huanghoite (BaCe(CO3)2F): theory against experiment

Density
- measured: 4.6 g/cm³ (huanghoite)
- calculated, r2SCAN+U: 4.87 g/cm³
- calculated, r2SCAN+rVV10: 4.97 g/cm³

Volume
- measured: 12.98 Å³/atom (diffraction)
- calculated, r2SCAN+U: 12.91 Å³/atom
- calculated, r2SCAN+rVV10: 12.66 Å³/atom